DFT results

With HSE06, we obtain for Pb₂TmSbO₆ in C2/c, No. 15 (remark: 4f levels left out) a theoretical least direct gap of 3.93 eV and a theoretical band gap with spin-orbit coupling of 3.69 eV.
With HSE06, we obtain for Ag₂CdGeTe₂Se₂ in C2, No. 5 a theoretical least direct gap of 0.95 eV and a theoretical band gap with spin-orbit coupling of 0.78 eV.
With r²SCAN+rVV10, we obtain for 1T-HfS₂ in P3̄m1, No. 164 a theoretical least direct gap of 2.19 eV.
With HSE06, we obtain for CaAgAsO₄ in Pnma, No. 62 a theoretical least direct gap of 3.45 eV.
Calculations on MgGeI2Br2 in R-3m with HSE06+D3 yield a theoretical least direct gap of 2.83 eV, a theoretical band gap with spin-orbit coupling of 2.43 eV, a density of 4.63 g/cm³ and an energy above competing phases of 121 meV/atom.
With r²SCANh, we obtain for Mg3MoO6 in R3 a theoretical least direct gap of 3.84 eV, a density of 4.24 g/cm³ and an energy above competing phases of 48 meV/atom.
Calculations on K2Pb(SeO4)2 in R-3m with HSE06 yield a theoretical least direct gap of 5.76 eV and a theoretical band gap with spin-orbit coupling of 4.95 eV.
Calculations on GaP with HSE06 yield a theoretical least direct gap of 2.78 eV. Measurements on it find a smallest direct gap of 2.88 eV.
With HSE06, we obtain for hexagonal GeSb4Te7 in P-3m1 a theoretical least direct gap of 0.54 eV and a theoretical band gap with spin-orbit coupling of 0.09 eV. In experiments on GeSb4Te7 (amorphous), the optical gap is 0.5 eV (film, optical transmission).
With HSEsol, we obtain for wurtzite-stannite Ag₂HgSnSe₄ a theoretical least direct gap of 0.38 eV, a density of 6.50 g/cm³ and an energy above competing phases of -15 meV/atom. Experimentally, it has a density of 6.523 g/cm³ (orthorhombic, calculated from X-ray data).
Calculations on olivine-type Mg₂SnSe₄ with HSE06 yield a theoretical least direct gap of 2.37 eV and a theoretical band gap with spin-orbit coupling of 2.22 eV.
Calculations on wollastonite-type CaGeO₃ with HSE06 yield a theoretical least direct gap of 5.51 eV.
With HSE06, we obtain for ZrGe₂O₆ in P4₂/mnm, No. 136 a theoretical least direct gap of 4.46 eV.
With HSE06, we obtain for Na₂ZrSiO₅ in P2₁/c, No. 14 a theoretical least direct gap of 5.74 eV and a theoretical band gap with spin-orbit coupling of 5.74 eV.
With HSE06, we obtain for LiGeSbTe₃ in P3m1, No. 156 a theoretical least direct gap of 1.20 eV and a theoretical band gap with spin-orbit coupling of 0.64 eV.
With HSE06, we obtain for Hf₃SnO₈ in P1̄, No. 2 a theoretical least direct gap of 5.69 eV.
With HSE06, we obtain for AgCdGaTe3 in I-42d a theoretical least direct gap of 1.15 eV and a theoretical band gap with spin-orbit coupling of 0.91 eV.
With HSE06, we obtain for Li₂Cu₂ZrSe₄ in C2/m, No. 12 a theoretical least direct gap of 0.54 eV.
With HSE06, we obtain for Ca₁₂OsV₇O₃₂ in P1, No. 1 a theoretical least direct gap of 2.29 eV.
With HSE06, we obtain for Ba₂(CN₂)I₂ in C2/m, No. 12 a theoretical least direct gap of 4.80 eV, a theoretical band gap with spin-orbit coupling of 4.61 eV, a density of 4.42 g/cm³ and an energy above competing phases of -1 meV/atom.
With HSE06, we obtain for H-LaBO₃ in P2₁/m, No. 11 a theoretical least direct gap of 6.56 eV, a density of 5.11 g/cm³ and an energy above competing phases of 10 meV/atom. When it is measured, the density is 5.12 g/cm³ (high-temperature monoclinic, X-ray density).
With HSE06, we obtain for monoclinic GaAlO3 in C2/m a theoretical least direct gap of 5.20 eV. In the lab, GaAlO3 (alloy, R-3c) shows a band gap of 6.45 eV (film, XPS energy-loss onset).
With PBEsol, we obtain for Ag₂GeSeS₂ in Cmc2₁, No. 36 a theoretical least direct gap of 0.31 eV.
With HSE06, we obtain for rhombohedral LaGaO3 in R-3c a theoretical least direct gap of 5.63 eV, a density of 7.26 g/cm³ and an energy above competing phases of 17 meV/atom. Experimentally, LaGaO3 (Pnma) has a band gap of 4.4 eV. Experimentally, LaGaO3 (perovskite, Pnma) has a density of 7.208 g/cm³ (from unit-cell volume).